DFT results

[DFT-r2SCAN] Ruddlesden–Popper Mn2Ca3O7 (space group Cmc21), [001] axis strained by +3%, remaining dimensions unchanged: net spin moment = 0.50 μB/atom
[DFT-r2SCAN] tetragonal MoRu2Si6 (space group I4/mmm): atomic volume = 13.1 Å³ per atom
[DFT-PBE] tetragonal CoFeCaP2 (space group I-4m2): atomic volume = 14.3 Å³ per atom
[LAK] rock-salt NiO, at the lattice parameters of MnO: maximum atom-resolved spin moment = 1.723 Bohr magnetons; vs measured: unstrained NiO (Fm-3m): ordered moment 1.8 μB (for Ni, neutron diffraction)
[DFT-PBE] trigonal Ta2HfO6 (space group P-3m1), at the lattice parameters of HfZr2O6: density of electronic states g(E) within roughly 0.2 eV on either side of the Fermi level = 0.470 states/eV per atom
[HSE06@PBE] WMoS2Se2 (space group Pm), -1.5% biaxial strain in the (001) plane: calculated bandgap = 1.25 eV; vs measured: WMoS2Se2 (alloy, P63/mmc): optical gap 1.74 eV (nanostructure, UV-Vis absorbance)
[PBE+D3(BJ)] Ga2AlN3 (space group Cc) (remark: doubtful: it includes the strain energy of another functional's geometry): relative energy vs. Imm2 ordering = -0.189 meV per atom
[DFT-PBEsol] tetragonal PbMgO2 (space group P4/nmm), +0.8% [001] uniaxial strain: lowest optical-branch frequency at the BZ center (negative for an imaginary mode) = -93.76 1/cm, average electronic part of the relative permittivity = 4.409
[DFT-PBE] orthorhombic RuTiO4 (space group Pmn21), -1.5% [001] uniaxial strain: calculated bandgap = 0.00 eV
[DFT-PBE] GeSiC2 (space group P-4m2): lowest optical-branch frequency at the BZ center (negative for an imaginary mode) = 281.8 1/cm, average electronic part of the relative permittivity = 7.575
[DFT-PBE] 2H delafossite GaCuO2, -1.5% biaxial strain in (0001), no Poisson relaxation: E_strain = 5.372 meV per atom, mean in-plane stress (negative in compression) = -4.813 GPa
[DFT-PBEsol] LiMgZnMn3O8 (space group R3m), -1.5% biaxial strain in the (0001) plane: lattice strain Δd/d0 of the (0001) planes = 1.076 %
[DFT-r2SCAN] tetragonal RuTiSr2O6 (space group P4/mmm), (001) biaxial strain, ε = +2.4% (remark: doubtful): net spin moment = 0.20 μB/atom
[DFT-PBEsol] BaCl2 (space group P-62m), -1% uniaxial strain along [0001]: atomic volume = 28.4 Å³ per atom; vs measured: unstrained BaCl2 (Fm-3m): volume 32.95 Å³/atom (diffraction)
[DFT-PBEsol] trigonal BiNaSeTe (space group P3m1): atomic volume = 34.6 Å³ per atom
[rVV10] γ-GaSe (space group R3m), (0001) biaxial strain, ε = +3% (remark: without LO-TO splitting): highest phonon wavenumber at q = 0 (without LO–TO splitting) = 274 1/cm; vs measured: unstrained GaSe (γ, R3m): highest zone-centre phonon 307.4 cm⁻¹ (single crystal, 298 K, A1 mode, Raman scattering)
[DFT-PBE] monoclinic Ta2ScLuO8 (space group C2), -3% biaxial strain in (001), no Poisson relaxation: mean nearest-neighbor separation = 1.946 Å, shortest O–X distance (X in the first shell) = 1.862 Å, first-shell O bond distance (max.) = 1.962 Å
[rev-vdW-DF2] trigonal Pb2K2PSb (space group P3m1): hole eff. mass (directional harmonic avg.) = 0.269 m_0, Hill shear modulus = 12.35 GPa, VRH Young's modulus = 30.99 GPa, stiffness matrix element C11 = 41.64 GPa, stiffness matrix element C12 = 13.97 GPa
[DFT-PBEsol] orthorhombic V3TaO8 (space group Cmmm), (100) biaxial strain, ε = +1.6%: maximum atom-resolved spin moment = 1.340 Bohr magnetons, E_strain = 9.048 meV per atom, mean in-plane stress (negative in compression) = 8.822 GPa
[DFT-PBEsol] rhombohedral SnGaMo3Zr3 (space group R3): atomic volume = 17.9 Å³ per atom
[DFT-PBE] tetragonal SnP (space group I4mm): lowest optical-branch frequency at the BZ center (negative for an imaginary mode) = 188.9 1/cm
[DFT-PBE] Sb4SeTe5, 2D form (remark: without LO-TO splitting): highest phonon wavenumber at q = 0 (without LO–TO splitting) = 175 1/cm
[MACE-MPA-0 (machine-learned potential)] orthorhombic Cd3SeTe2 (space group Imm2): atomic volume = 34.4 Å³ per atom
[DFT-PBEsol] orthorhombic PtReS2Te2 (space group Imm2), (100) biaxial strain, ε = +2%: unit cell dimension a = 6.845 Å, unit-cell parameter b = 7.747 Å, c-axis lattice parameter = 10.78 Å, volumetric mass density = 8.141 g cm⁻³, mean nearest-neighbor separation = 2.462 Å, shortest Re–X distance (X in the first shell) = 2.321 Å